Calculated properties

In the lab, Ti5Si4 (P41212) shows a formation enthalpy of -683 kJ/mol (mass spectrometry). Calculations on Ti5Si4 [P41212] with r2SCAN+rVV10//rev-vdW-DF2 yield a heat of formation of -0.85 eV/atom. In experiments on Ta3Si (P42/n), the formation enthalpy is -37 kcal/mol (298 K). With r2SCAN+rVV10//rev-vdW-DF2, we obtain for Ta3Si [P42/n] a heat of formation of -0.49 eV/atom. In the lab, PtO2 (phase not stated) shows a formation enthalpy of -133.98 kJ/mol (298 K). Calculations on beta-PtO₂ with r2SCAN+rVV10//rev-vdW-DF2 (remark: not checked against measurements) yield a heat of formation of -0.67 eV/atom. Calculations on Ru2Si3 [Pbcn] with rev-vdW-DF2 yield a heat of formation of -0.58 eV/atom. In the lab, NiO (R-3m) shows a formation enthalpy of -239.7 kJ/mol, or -1.242 eV/atom (powder, 298 K, experimental value from Kubaschewski's thermochemical tables). Calculations on rhombohedral NiO [R3̄m, rhombohedral] with RPBE//rev-vdW-DF2 (remark: not checked against measurements; open d shells are described poorly without a U) yield a heat of formation of -0.52 eV/atom. Calculations on monoclinic Ir₂Al₉ [P2₁/c, monoclinic] with RPBE//rev-vdW-DF2 yield a heat of formation of -0.51 eV/atom. In experiments on Al4C3 (R-3m), the formation enthalpy is -50 kcal/mol. Calculations on rhombohedral Al₄C₃ [R3̄m, rhombohedral] with r2SCAN+rVV10//rev-vdW-DF2 (remark: not checked against measurements) yield a heat of formation of -0.23 eV/atom. Measurements on HfSi (Pnma) find a formation enthalpy of -34 kcal/mol (298 K, listed as formation energy). With optB88-vdW//rev-vdW-DF2, we obtain for FeB-type HfSi [Pnma] a heat of formation of -0.72 eV/atom.